{"formula": "Mo2ReSnS8", "sg": "Amm2, orthorhombic", "xc": "optB88-vdW", "density of states within about 0.4 eV of the Fermi level [states/eV per atom]": 0.297}
{"formula": "B5Al2As3Sb4", "sg": "R3m, rhombohedral", "xc": "r2SCAN", "density of states within about 0.4 eV of the Fermi level [states/eV per atom]": 0.179}
{"formula": "CaMg2Hf9N3", "sg": "P-3m1, trigonal", "xc": "HSE06", "density of states within about 0.4 eV of the Fermi level [states/eV per atom]": 0.463}
{"formula": "Pt2PbSn", "sg": "Fdd2, orthorhombic", "xc": "PBEsol", "density of states within about 0.4 eV of the Fermi level [states/eV per atom]": 0.424, "shear modulus (Hill average) [GPa]": 39.53, "Young's modulus (Hill average) [GPa]": 107.5, "Poisson's ratio (Hill average)": 0.360, "longitudinal speed of sound in a polycrystal [km/s]": 3.572, "transverse speed of sound in a polycrystal [km/s]": 1.669}
{"formula": "BeCu2SnSe4", "sg": "Aem2, orthorhombic", "xc": "PBEsol", "remark": "doubtful: it relaxed to a cell whose proportions differ from the given one's by over 8%", "density of states within about 0.4 eV of the Fermi level [states/eV per atom]": 0.269, "energy relative to the I-4 order [meV/atom]": 61.07}
{"formula": "VCrFe4Pt18", "sg": "I4/mmm, tetragonal", "case": "under biaxial strain of -2.4% in the (001) plane, other dimensions fixed", "xc": "r2SCAN", "remark": "not the ground state", "density of states within about 0.4 eV of the Fermi level [states/eV per atom]": 0.781, "spin polarisation near the Fermi level [%]": -3.53, "largest spin moment on one atom [μB]": 3.558, "energy relative to the unstrained cell [meV/atom]": 31.29, "mean in-plane stress, positive in tension [GPa]": -15.26}
{"formula": "PdAg2Cu3Sn6", "sg": "P3m1", "case": "+2% uniaxial strain along [0001]", "xc": "SCAN+rVV10", "density of states within about 0.4 eV of the Fermi level [states/eV per atom]": 0.351}
{"formula": "HfZr2Mn3", "sg": "P-3m1, trigonal", "case": "nonmagnetic calculation", "xc": "MS0", "remark": "doubtful: the average over energy may be far from the value at the Fermi level itself, and can even change the other way", "density of states within about 0.4 eV of the Fermi level [states/eV per atom]": 1.437}
{"formula": "Fe3CoPd2Ni6", "sg": "P4mm", "case": "+1.5% biaxial strain in the (110) plane", "xc": "HSEsol", "density of states within about 0.4 eV of the Fermi level [states/eV per atom]": 0.281, "spin polarisation near the Fermi level [%]": -23.97, "largest spin moment on one atom [μB]": 3.577}
{"formula": "CrPt5", "sg": "Pm", "xc": "MS-PBEl", "density of states within about 0.4 eV of the Fermi level [states/eV per atom]": 1.115, "largest spin moment on one atom [μB]": 2.847}
{"formula": "TaNb3As4Se4", "sg": "C2, monoclinic", "case": "external pressure of 2.5 GPa", "xc": "r2SCAN", "density of states within about 0.4 eV of the Fermi level [states/eV per atom]": 0.542}
{"formula": "MnB2 (manganese diboride)", "sg": "P6/mmm, hexagonal", "xc": "r2SCAN", "density of states within about 0.4 eV of the Fermi level [states/eV per atom]": 0.135, "largest spin moment on one atom [μB]": 2.797, "expt.": "ordered moment = 2.6 μB (powder, for Mn, neutron diffraction)"}
{"formula": "VMo2PtTe8", "sg": "P2/m, monoclinic", "xc": "rev-vdW-DF2", "density of states within about 0.4 eV of the Fermi level [states/eV per atom]": 0.654, "spin polarisation near the Fermi level [%]": 17.87, "largest spin moment on one atom [μB]": 1.518}
{"formula": "SrPb3V2O8", "sg": "Amm2, orthorhombic", "xc": "v2-sregTM", "density of states within about 0.4 eV of the Fermi level [states/eV per atom]": 0.258, "spin polarisation near the Fermi level [%]": 91.84, "largest spin moment on one atom [μB]": 1.012}
{"formula": "TiVO4", "sg": "Pmmm", "xc": "r2SCAN", "density of states within about 0.4 eV of the Fermi level [states/eV per atom]": 0.325, "spin polarisation near the Fermi level [%]": 98.81, "largest spin moment on one atom [μB]": 1.084}
{"formula": "Co6Pd2Sn3Sb", "sg": "Pmm2", "xc": "PBEsol+SOC", "density of states within about 0.4 eV of the Fermi level [states/eV per atom]": 1.269, "largest spin moment on one atom [μB]": 0.901, "largest orbital moment on one atom, in size [μB]": 0.091}